Ba₂TiRuO₆ (space group #225) was studied in PBE+rVV10L, where its total magnetic moment per atom equals 0.20 μB per atom. half-Heusler NiMnSb (-1.2% uniaxial strain along [001]) was studied in PBEsol, where its volume equals 16.3 Å3/atom. Experiment gives unstrained NiMnSb (F-43m) a volume of 17.35 Å³/atom (diffraction). Within LDA, WSiC₂ (space group #186) (remark: doubtful: it includes the strain energy of another functional's geometry) is found to have a formation enthalpy of 0.32 eV per atom. Within B3LYP, Ag₂Cu₂OS (space group #35) (-3% uniaxial strain along [100], other dimensions held) is found to have a computed energy band gap of 2.23 eV. Within PET-OMAD-S+D3(BJ) (machine-learned potential), In₂SeS (space group #164) is found to have a Voigt–Reuss–Hill shear modulus of 18.32 GPa, an E_VRH of 47.28 GPa, a single-crystal elastic constant C11 of 72.51 GPa, a single-crystal elastic constant C12 of 30.74 GPa, a single-crystal elastic constant C13 of 19.54 GPa and a single-crystal elastic constant C33 of 58.40 GPa. SbAs7 (space group Pm) (+1.5% biaxial strain in the (100) plane, other dimensions held) was studied in PBE+D3(BJ), where its mean nearest-neighbour distance equals 2.567 Å, its shortest center-to-vertex distance in the Sb coordination polyhedron equals 2.704 Å and its longest Sb–X distance (X = first-shell neighbor) equals 2.708 Å. Zr₄SiO₁₀ (space group #166) was studied in r2SCAN, where its hole effective mass (harmonic mean over directions) equals 8.316 mₑ. Within r2SCAN, Sr₂HfNbO₆ (space group #123) is found to have a unit cell dimension a of 4.076 Å, a unit cell dimension c of 8.169 Å, a crystal density of 6.640 g/cc, a mean nearest-neighbour distance of 2.198 Å, a shortest center-to-vertex distance in the O coordination polyhedron of 2.016 Å and a longest O–X distance (X = first-shell neighbor) of 2.068 Å.